At the r²SCAN+rVV10 level, monoclinic TlHgInCl4 (space group C2/m, #12) shows a calculated smallest direct gap of 2.84 eV and a calculated Eg (with SOC) of 2.74 eV.
At the hybrid DFT (HSE06) level, orthorhombic Rb2TcO4 (space group Pnma, #62) shows a calculated smallest direct gap of 1.53 eV.
According to GW (G0W0@r²SCAN), monoclinic Zn(H2PO4)2·2H2O (space group P21/c, #14) has a calculated smallest direct gap of 8.72 eV, a quasi-particle pole strength at the valence band top of 0.82, a QP renormalization factor Z_CBM of 0.87, a calculated Eg (with SOC) of 8.65 eV and a calculated SOC-corrected minimum direct gap of 8.72 eV.
At the GW (G0W0@r²SCAN) level, tetragonal zinc fluoride shows a calculated smallest direct gap of 7.99 eV, a quasi-particle pole strength at the valence band top of 0.81, a QP renormalization factor Z_CBM of 0.88, a calculated Eg (with SOC) of 7.98 eV and a calculated SOC-corrected minimum direct gap of 7.98 eV. As measured, it has a band gap of 7.0 eV.
According to hybrid DFT (HSE06), Cs2SiIBr5 (space group I4mm) has a calculated smallest direct gap of 2.06 eV, a calculated Eg (with SOC) of 1.83 eV and a calculated SOC-corrected minimum direct gap of 1.83 eV.
At the hybrid DFT (HSE06) level, triclinic C14H10ClNO6 (space group P-1, #2) shows a calculated smallest direct gap of 4.16 eV and a calculated Eg (with SOC) of 4.16 eV.
According to hybrid DFT (HSE06), monoclinic Fr2Cd2Te3 (space group C2/m, #12) has a calculated smallest direct gap of 1.65 eV, a calculated Eg (with SOC) of 1.48 eV and a calculated SOC-corrected minimum direct gap of 1.48 eV.
At the hybrid DFT (HSE06) level, EuRh(PO4)2 (space group C2/m) shows a calculated smallest direct gap of 0.57 eV.
According to hybrid DFT (HSE06), tetragonal CsKCd2As2 (space group P4mm, #99) has a calculated smallest direct gap of 0.93 eV and a calculated Eg (with SOC) of 0.74 eV.
According to hybrid DFT (HSE06), tetragonal zinc oxide (space group I4/m, #87) has a calculated smallest direct gap of 2.81 eV and a calculated Eg (with SOC) of 2.81 eV. Experimentally, ZnO (wurtzite, P63mc) has a band gap of 3.37 eV.
At the hybrid DFT (HSE06) level, monoclinic Mg3(TeO3)2Cl2 (space group C2/m, #12) shows a calculated smallest direct gap of 4.82 eV, a calculated Eg (with SOC) of 4.79 eV and a calculated SOC-corrected minimum direct gap of 4.81 eV.
At the GW (G0W0@r²SCAN) level, tetragonal In3AlSb4 (space group I-42m, #121) shows a calculated smallest direct gap of 0.82 eV, a quasi-particle pole strength at the valence band top of 0.75, a QP renormalization factor Z_CBM of 0.77, a calculated Eg (with SOC) of 0.60 eV and a calculated SOC-corrected minimum direct gap of 0.60 eV.
At the GW (G0W0@r²SCAN) level, rhombohedral molybdenum trioxide (space group R3c, #161) shows a calculated smallest direct gap of 4.06 eV, a quasi-particle pole strength at the valence band top of 0.72, a QP renormalization factor Z_CBM of 0.77, a calculated Eg (with SOC) of 3.87 eV and a calculated SOC-corrected minimum direct gap of 4.01 eV. Measurements on MoO3 (orthorhombic alpha-MoO3, Pnma) find a smallest direct gap of 3.2 eV (nanostructure, diffuse reflectance spectroscopy). Measurements on MoO3 (α) find a band gap of 3.0 eV (approximate, reported values vary from 2.7 to 3.2 eV).
According to hybrid DFT (HSE06), monoclinic HoUSe4 (space group C2/m, #12) (remark: 4f levels left out) has a calculated smallest direct gap of 1.74 eV.
At the hybrid DFT (HSE06) level, CsRbTcO4 (space group P21/m) shows a calculated smallest direct gap of 1.85 eV.
At the hybrid DFT (HSE06) level, monoclinic CoCr2Se4 (space group C2/m, #12) shows a calculated smallest direct gap of 1.40 eV.